First-principles data

Ti8Ir (I4/mmm), at 4 GPa | r²SCAN | change in volume -2.819 %
NbCo2 (P63/mmc), -1.6% isotropic strain within the (0001) plane | PET-OMat-S (machine-learned potential) | volume 12 Å³ per atom; vs experimental value: unstrained NbCo2 (Fd-3m): volume = 12.95 Å³/atom (diffraction)
PbAuF5 (P-1) | HSE06 (remark: doubtful) | hole mass (harmonic mean over directions) 0.516 m_e
Li2MgI4 (P-1) | PET-MAD-S 1.6 (machine-learned potential) | transverse speed of sound in a polycrystal 1.729 km/s | elastic Debye temperature 182.7 K
BeAg2GeS4 (I-42m) | r²SCAN | formation energy -0.5 eV per atom
FeMnPtPd2Ni3 (Pm), at 4.5 GPa | PBEsol | calculated band gap 0.0 eV
Mg2Sn5S5Se2 (R3m), -2.4% isotropic strain within the (10-10) plane | HSE06 | calculated band gap 0.0 eV
Nb2FeIr3 (Cmmm) | PBEsol | bulk modulus 298 GPa